1. titanium dioxide (Fd3̄m, #227): PBE volume 24.7 Å³/atom; vs measured: TiO2 (P42/mnm): volume = 10.38 Å³/atom (diffraction)
2. C₂SiTa (P3m1, #156): PET-OMAD-S (machine-learned potential) volume 12.2 Å³/atom
3. SnBiSbSe4, sheet: HSE06 (remark: doubtful) electron affinity 4.88 eV
4. MoTe₄W, freestanding sheet, ε_biax = -0.8% in plane: PBE computed band gap 1.10 eV
5. Ga5As4Sb (Cm): HSE06@PBE computed band gap 0.86 eV
6. AgCu₃O₂ (R3̄m, #166), 8 GPa: B3LYP computed smallest direct gap 2.387 eV
7. BiInSb₄Te₉, freestanding sheet: PBE (remark: doubtful: the k-points may have missed a band edge, or a crossing of bands) hole mass (harmonic mean over directions) 0.519 m_e
8. aluminum orthoborate (R3̄c, #167), in the unit cell of ScBO₃: LDA computed band gap 3.77 eV
9. HfZrS4 (P-3m1), +1.5% biaxial strain in the (0001) plane: SevenNet-l3i5+D3(BJ) (machine-learned potential) (remark: without LO-TO splitting) top optical phonon 357 cm-1
10. ScGe2SbS5 (P3m1): PET-MAD-S 1.6 (machine-learned potential) (remark: doubtful: it includes the strain energy of another functional's geometry) energy of formation -0.75 eV/atom
11. CsF₆Rb₂Sc (I4/m, #87), under biaxial strain of +1.2% in the (110) plane: r2SCAN energy relative to the unstrained cell 0.852 meV/atom, mean in-plane stress, positive in tension 0.761 GPa
12. CaO₂STi (P4/mmm, #123): PBE (remark: without LO-TO splitting) top optical phonon 420 cm-1
13. Ge₂Mg₂SeTe₃ (P4/mmm, #123): LDA volume 24.4 Å³/atom
14. CoAl (Pm-3m), on the lattice of IrAl: vdW-DF-cx net moment 0.00 μB/atom
15. BiLuPt (P4₂/mmc, #131): r²SCAN+rVV10 density of states within about 0.2 eV of the Fermi level 0.420 states/eV per atom
16. LaMn₂Si₂ (I4/mmm, #139): PBE net moment 0.72 μB/atom; vs measured: saturation moment per atom = 0.616 μB (ThCr2Si2 type, powder, 4.2 K, at 20 kOe, Faraday method)
17. K2PbSiTe4 (C2/m), +0.75% biaxial strain in the (001) plane: PBE lattice constant a 16.96 Å, lattice constant b 4.247 Å, lattice constant c 7.860 Å, density 4.938 g/cm³, mean distance to the nearest neighbour 3.052 Å, shortest distance from Te to its first shell of neighbours 2.782 Å
18. CaCdI₄ (P2/m, #10): PET-OMat-S+D3(BJ) (machine-learned potential) lowest optical phonon at the zone centre (negative if imaginary) 40.75 cm⁻¹
19. AlGaInO₆Y (R3, #146), under biaxial strain of +1% in the (0001) plane: r²SCAN+D3(BJ)-ATM mean electron mass 0.35 m_e
20. γ-titanium aluminide (P4/mmm, #123): PBE (remark: doubtful: it includes the strain energy of another functional's geometry) energy relative to the P3m1 structure -306.1 meV/atom
21. C₂TiV (P4/mmm, #123): MACE-MPA-0 (machine-learned potential) bulk modulus 314 GPa
22. GaInTe₂ (I222, #23), 1 GPa: MACE-MPA-0 (machine-learned potential) volume 30.0 Å³/atom
23. CdPbSe₂ (P3m1, #156), in the unit cell of CdHgSe₂: PET-OMat-S (machine-learned potential) (remark: without LO-TO splitting) top optical phonon 197 cm-1
24. MnMo (P4/mmm, #123): PBEsol volume 13.0 Å³/atom